First-principles data

## Nb$_{3}$SrO$_{6}$ in P6$_{3}$22, hexagonal, ISPIN = 1
r2SCAN meta-GGA results
E$_{form}$: -2.85 eV atom⁻¹

## disilicon dinitride oxide in Imm2, orthorhombic
r²SCAN+rVV10 results
E$_{form}$: -1.83 eV atom⁻¹
lab value: Si2ON2 (Cmc21): formation enthalpy -888 kJ/mol, or -1.84 eV/atom (powder, 298.15 K, Knudsen-cell mass spectrometry)

## LiK$_{7}$Si$_{8}$ in Pa-3, cubic
r2SCAN meta-GGA results
E$_{form}$: -0.17 eV atom⁻¹

## Bi$_{2}$PbO$_{6}$ in P-31m, trigonal
r²SCAN+rVV10 results
E$_{form}$: -1.04 eV atom⁻¹

## Hf$_{2}$GaZn$_{2}$N$_{5}$ in R3m, rhombohedral
r2SCAN meta-GGA results
E$_{form}$: -1.06 eV atom⁻¹

## CsEuI2Br in P4/mbm
r²SCAN+rVV10 results
E$_{form}$: -1.95 eV atom⁻¹

## Cs3Pb2F11 in I4/mmm
r2SCAN meta-GGA results
E$_{form}$: -2.55 eV atom⁻¹

## lead monoselenide in I4$_{1}$/a, tetragonal
r²SCAN+rVV10 results
E$_{form}$: -0.57 eV atom⁻¹
lab value: PbSe (Fm-3m): formation enthalpy -102.9 kJ/mol (298 K)

## Ce2MgB6C3 in P6/mmm
r2SCAN meta-GGA results
E$_{form}$: -0.49 eV atom⁻¹

## indium antimonate in P2$_{1}$2$_{1}$2, orthorhombic
r²SCANh results
E$_{form}$: -1.69 eV atom⁻¹

## La3OsIn in Pm-3m
r2SCAN meta-GGA results
E$_{form}$: -0.30 eV atom⁻¹

## CaZn2As2 in P-3m1
r²SCANh results
E$_{form}$: -0.84 eV atom⁻¹

## LiRb5O2S in P4/mmm, no. 123
r²SCAN+rVV10 results
E$_{form}$: -1.27 eV atom⁻¹

## Cs2VCl5 in P4/mmm
r²SCAN+U results
E$_{form}$: -1.95 eV atom⁻¹

## RhK$_{2}$Cs$_{2}$O$_{4}$ in C2/m, monoclinic
r2SCAN meta-GGA results
E$_{form}$: -1.30 eV atom⁻¹

## rutile molybdenum(IV) oxide
r²SCAN+U results
E$_{form}$: -2.05 eV atom⁻¹
lab value: formation enthalpy -130 kcal/mol (tetragonal, TiO2 type, 298 K)

## Ba$_{3}$Hf$_{3}$O$_{12}$B$_{2}$ in P-62m, hexagonal
DFT (PBE) results
E$_{form}$: -3.13 eV atom⁻¹

## Pb$_{8}$K$_{2}$Cs$_{5}$ in R-3m, rhombohedral
r2SCAN meta-GGA results
E$_{form}$: -0.34 eV atom⁻¹

## double perovskite LuBa$_{2}$SbO$_{6}$
HSE06 hybrid DFT results
E$_{form}$: -2.75 eV atom⁻¹

## lithium superoxide in R-3m, rhombohedral
r²SCAN+rVV10 results
E$_{form}$: -1.03 eV atom⁻¹

## NpCa$_{2}$F$_{8}$ in I4/mmm, tetragonal
r2SCAN meta-GGA results
E$_{form}$: -4.11 eV atom⁻¹

## Au$_{2}$CdSiTe$_{4}$ in I222, orthorhombic
r²SCAN+rVV10 results
E$_{form}$: -0.14 eV atom⁻¹

## WHg$_{3}$O$_{6}$ in P4$_{2}$/mnm, tetragonal, ISPIN = 1
r2SCAN meta-GGA results
E$_{form}$: -1.09 eV atom⁻¹

## PdPb in Pm-3m
r2SCAN meta-GGA results
E$_{form}$: -0.16 eV atom⁻¹

## Ga$_{3}$Ni$_{5}$ in Cmmm, orthorhombic
DFT (PBE) results
E$_{form}$: -0.37 eV atom⁻¹

## Np$_{2}$CsSe$_{6}$ in C2/m, monoclinic
r²SCAN+rVV10 results
E$_{form}$: -1.40 eV atom⁻¹

## CrAs$_{2}$O$_{7}$ in P1, triclinic
r²SCAN+U results
E$_{form}$: -1.51 eV atom⁻¹

## FeNa$_{2}$O$_{3}$ in Cmc2$_{1}$, orthorhombic
r²SCAN+U results
E$_{form}$: -1.54 eV atom⁻¹

## Nb$_{2}$C$_{3}$ in R-3m, rhombohedral
r2SCAN meta-GGA results
E$_{form}$: -0.09 eV atom⁻¹

## FeBF$_{5}$ in C2/c, monoclinic
r²SCAN+U results
E$_{form}$: -2.85 eV atom⁻¹

## Fe$_{3}$Pb$_{2}$O$_{6}$Br in P-1, triclinic
r²SCAN+U results
E$_{form}$: -1.46 eV atom⁻¹

## Hg$_{3}$RhRb in P6$_{3}$/mmc, hexagonal
r²SCAN+rVV10 results
E$_{form}$: -0.11 eV atom⁻¹